{"formula": "GaAlO3", "sg": "R-3", "xc": "DFT (PBE)", "average volume per atom [Å³ per atom]": 9.4}
{"formula": "tetragonal scandium oxysulfide", "sg": "No. 139", "xc": "DFT (PBEsol)", "average volume per atom [Å³ per atom]": 13.8, "expt.": "Sc2O2S (P63/mmc): volume = 13.43 Å³/atom (diffraction)"}
{"formula": "tetragonal SnSi₂", "sg": "No. 139", "xc": "DFT (r2SCAN)", "average volume per atom [Å³ per atom]": 19.4}
{"formula": "corundum-type titanium sesquioxide", "case": "uniaxial strain ∥ [11-20]: +1%", "xc": "DFT (PBE)", "average volume per atom [Å³ per atom]": 10.6, "expt.": "unstrained Ti2O3 (R-3c): volume = 10.53 Å³/atom (diffraction)"}
{"formula": "monoclinic ordered PdNiGe₀.₅Si₁.₅", "sg": "No. 6", "case": "(001) in-plane biaxial strain of +1%", "xc": "SevenNet-l3i5 (machine-learned potential)", "average volume per atom [Å³ per atom]": 14.1}
{"formula": "cubic HfO2", "sg": "Fm-3m", "case": "at 9 GPa", "xc": "DFT (PBEsol)", "average volume per atom [Å³ per atom]": 10.3, "expt.": "HfO2 (Fm-3m) at ambient pressure: volume = 11.15 Å³/atom (diffraction)"}
{"formula": "LiSbO2", "sg": "P3m1", "case": "at 2 GPa", "xc": "PBE+D3", "average volume per atom [Å³ per atom]": 14.7}
{"formula": "trigonal ordered Sn₀.₇₅Si₁.₂₅GeC", "sg": "No. 156", "case": "at a pressure of 5 GPa", "xc": "DFT (PBEsol)", "average volume per atom [Å³ per atom]": 16.7}
{"formula": "ThSbSe", "sg": "P4/nmm", "xc": "SevenNet-l3i5 (machine-learned potential)", "average volume per atom [Å³ per atom]": 27.0}
{"formula": "InS", "sg": "I4/mcm", "case": "+2.25% uniaxial strain along [110]", "xc": "DFT (PBEsol)", "average volume per atom [Å³ per atom]": 24.4, "expt.": "unstrained InS (Pnnm): volume = 23.29 Å³/atom (diffraction)"}
{"formula": "rocksalt zirconium monoarsenide", "case": "(001) in-plane biaxial strain of +1%", "xc": "PET-OMAD-S (machine-learned potential)", "average volume per atom [Å³ per atom]": 20.1, "expt.": "unstrained ZrAs (P63/mmc): volume = 20.16 Å³/atom (diffraction)"}
{"formula": "trigonal ordered In₀.₅Ga₀.₅As", "sg": "No. 156", "xc": "DFT (PBE)", "average volume per atom [Å³ per atom]": 26.7}
{"formula": "Ho3Ru6Co2B6", "sg": "Fmmm", "xc": "DFT (PBE)", "average volume per atom [Å³ per atom]": 12.8}
{"formula": "rhombohedral Zn₅Sn", "sg": "No. 155", "xc": "revPBE", "average volume per atom [Å³ per atom]": 18.5}
{"formula": "monoclinic NbTi₃O₈", "sg": "No. 10", "case": "(010) in-plane biaxial strain of +2%", "xc": "DFT (PBE)", "average volume per atom [Å³ per atom]": 11.3}
{"formula": "Ba2TiNbO6", "sg": "P4/mmm", "xc": "MACE-MPA-0 (machine-learned potential)", "average volume per atom [Å³ per atom]": 13.8}